Crystal	Space group	System	Theory	Remark	Result	measured
HfPt₂Sn	Fm3̄m, No. 225	-	PBEsol	-	ΔE_f -0.77 eV atom⁻¹	-
CaCd₂As₂	P3̄m1, No. 164	-	PBEsol	-	bulk modulus K 56 GPa	-
K4ZnAs2	R-3m	+2% biaxial strain in the (0001) plane	HSE06@PBE	-	theoretical energy gap 1.31 eV	-
cubic ZnSe	-	-	PET-OMat-S (machine-learned potential)	-	volume 23.6 Å³/atom	volume 22.76 Å³/atom (diffraction)
HfS2	P21/c	-	PBEsol	-	theoretical min. direct gap 1.112 eV	-
ordered Ta₀.₅Nb₀.₅C	P4/mmm, No. 123	1 + 1 superlattice	PBEsol	-	bulk modulus K 333 GPa	-
NbWMo	I4mm, No. 107	-	PBEsol	-	phonon-limited in-plane resistivity ρ_ab at 300 K 3.558 μΩ cm; 300 K lattice-scattering resistivity along c 4.446 μΩ cm; EPC constant λ 0.193; electronic mean free path at T = 300 K 24.28 nm	-
HgZn₂S₃	P3m1, No. 156	-	WC	-	theoretical energy gap 0.62 eV	-
MgIn₂GeN₄	I4̄, No. 82	-	PBEsol	doubtful	static dielectric constant 11.7	-
moncheite (PtTe₂)	-	-	PBE	-	DOS near E_F (about ±0.2 eV) 0.415 states/eV per atom; Fermi-surface average of v_F 5.350 10⁵ m/s	-
K₂PdBr₄	P4/mmm, No. 123	+1% uniaxial strain along [001]	WC	doubtful	reciprocal of the direction-averaged inverse hole effective mass 3.503 m0	-
TaWC	P3m1	-	PBEsol	-	C13 194.8 GPa; C33 550.3 GPa; C44 163.4 GPa; orientationally averaged unscreened plasma frequency 5.751 eV; ħω_p,ab 5.534 eV; Drude plasma energy ħω_p along the c axis 6.162 eV	-
BN	F-43m	+2.4% uniaxial strain along [110], other dimensions held	PBEsol	-	effective mass of electrons 0.38 m0	-
ordered Cd₀.₅Zn₀.₅S₀.₅Se₀.₅	P3m1, No. 156	-	PBEsol	-	bulk modulus K 63 GPa	-
TiW₂	I4/mmm, No. 139	-	PBEsol	-	a 3.140 angstrom; unit cell dimension c 9.490 angstrom; theoretical density 14.75 g/cm^3; nearest-neighbor distance averaged over all atoms 2.699 angstrom	-
AlBP₂	R3m, No. 160	-	PBEsol	-	a 3.507 angstrom; unit cell dimension c 17.87 angstrom; theoretical density 2.610 g/cm^3; nearest-neighbor distance averaged over all atoms 2.078 angstrom; minimum distance from B to its nearest neighbors 1.966 angstrom; maximum distance from B to its first-shell neighbors 2.113 angstrom	-